Computed values

Measurements on Sn (I41/amd) find a Vickers hardness of 0.05 GPa, a transverse speed of sound of 1.67 km/s (293 K, isotropic solid) and a Debye temperature of 199 K (calorimetric, low-temperature limit). Measurements on Sn (phase not stated) find a longitudinal speed of sound of 3.32 km/s (plate (bulk) velocity). Measurements on Sn (tetragonal, I41/amd) find a Poisson's ratio of 0.33 (298 K). GFN1-xTB (tight binding) predicts that Sn (No. 194) has a stiffness matrix element C44 of 17.51 GPa, an isotropic Poisson ratio (VRH) of 0.351, a Vickers hardness (empirical model) of 2.900 GPa, a polycrystalline P-wave velocity of 3.830 km/s, a transverse sound velocity v_t of the polycrystalline aggregate of 1.833 km/s and a Debye temperature Θ_D from the average sound velocity of 188.5 K. PBEsol gives Ga₅AlP₅Sb (No. 156) a stiffness matrix element C44 of 35.18 GPa. PET-OMat-S (machine-learned potential) predicts that Cd₆S₃SeTe₂ (No. 156) has a stiffness matrix element C44 of 9.13 GPa. Experimentally, unstrained CaAgAs (P-62m) has a Debye temperature of 278 K (single crystal, calorimetric, low-temperature Cp/T fit with T^3 and T^5 terms). PBE+D3(BJ) predicts that CaAgAs (No. 194) (using the SrAgAs cell parameters) has a stiffness matrix element C44 of 16.14 GPa, an isotropic Poisson ratio (VRH) of 0.259, a polycrystalline P-wave velocity of 3.634 km/s, a transverse sound velocity v_t of the polycrystalline aggregate of 2.071 km/s and a Debye temperature Θ_D from the average sound velocity of 236.2 K. PET-OMAD-S (machine-learned potential) gives Cd₂SeTe (No. 115) a stiffness matrix element C44 of 18.96 GPa. SevenNet-l3i5 (machine-learned potential) predicts that BaAg₂O₂ (No. 164) has a stiffness matrix element C44 of 21.19 GPa. In experiments on Mo (Im-3m), the C44 is 109 GPa (body-centered cubic, quoted earlier experiment), the Poisson's ratio is 0.3, the longitudinal speed of sound is 6.29 km/s (293 K), the transverse speed of sound is 3.35 km/s (polycrystal, 295 K) and the Debye temperature is 380 K (approximate value). r²SCAN predicts that Mo has a stiffness matrix element C44 of 106.0 GPa, an isotropic Poisson ratio (VRH) of 0.298, a polycrystalline P-wave velocity of 6.598 km/s, a transverse sound velocity v_t of the polycrystalline aggregate of 3.536 km/s and a Debye temperature Θ_D from the average sound velocity of 469.5 K. PET-MAD-S 1.6 (machine-learned potential) predicts that SnC₉Si₆ (No. 156) has a stiffness matrix element C44 of 12.32 GPa. GFN1-xTB (tight binding) gives C₅Si (No. 164) a stiffness matrix element C44 of 235.2 GPa, an isotropic Poisson ratio (VRH) of 0.197, a Vickers hardness (empirical model) of 41.48 GPa, a polycrystalline P-wave velocity of 14.74 km/s, a transverse sound velocity v_t of the polycrystalline aggregate of 9.055 km/s and a Debye temperature Θ_D from the average sound velocity of 1535 K. As measured, ZrN (Fm-3m) has a C44 of 138 GPa (295 K, neutron scattering), a Poisson's ratio of 0.25 and a Debye temperature of 515 K (calorimetric, heat capacity). r²SCAN predicts that rock-salt ZrN has a stiffness matrix element C44 of 128.6 GPa, an isotropic Poisson ratio (VRH) of 0.247, a polycrystalline P-wave velocity of 8.132 km/s, a transverse sound velocity v_t of the polycrystalline aggregate of 4.713 km/s and a Debye temperature Θ_D from the average sound velocity of 678.8 K. SevenNet-0 (machine-learned potential) gives PbSi3Ge4 (P3m1) (remark: doubtful: it relaxed to a cell whose proportions differ from the given one's by over 8%) a stiffness matrix element C44 of 7.25 GPa, an isotropic Poisson ratio (VRH) of 0.387, a polycrystalline P-wave velocity of 3.792 km/s, a transverse sound velocity v_t of the polycrystalline aggregate of 1.628 km/s and a Debye temperature Θ_D from the average sound velocity of 188.7 K. PET-OMAD-S (machine-learned potential) predicts that Pt₆GaSb (No. 123) has a stiffness matrix element C44 of 57.34 GPa, an isotropic Poisson ratio (VRH) of 0.379, a polycrystalline P-wave velocity of 3.911 km/s, a transverse sound velocity v_t of the polycrystalline aggregate of 1.728 km/s and a Debye temperature Θ_D from the average sound velocity of 232.8 K. MACE-MPA-0 (machine-learned potential) predicts that LiBaBi (No. 187) has a stiffness matrix element C44 of 8.49 GPa, an isotropic Poisson ratio (VRH) of 0.269, a polycrystalline P-wave velocity of 2.704 km/s, a transverse sound velocity v_t of the polycrystalline aggregate of 1.521 km/s and a Debye temperature Θ_D from the average sound velocity of 154.6 K. EAM (force field) predicts that Fe₂Co₃Ni₃ (No. 99) has a stiffness matrix element C44 of 107.6 GPa, an isotropic Poisson ratio (VRH) of 0.333, a polycrystalline P-wave velocity of 5.283 km/s, a transverse sound velocity v_t of the polycrystalline aggregate of 2.647 km/s and a Debye temperature Θ_D from the average sound velocity of 395.3 K. PET-OMAD-S (machine-learned potential) predicts that Li₂TaPO₆ (No. 83) has a stiffness matrix element C44 of 102.5 GPa. PBEsol predicts that YSc2AlN4 (R-3m) has a stiffness matrix element C44 of 135.7 GPa, an isotropic Poisson ratio (VRH) of 0.233, a polycrystalline P-wave velocity of 8.901 km/s, a transverse sound velocity v_t of the polycrystalline aggregate of 5.255 km/s and a Debye temperature Θ_D from the average sound velocity of 774.0 K.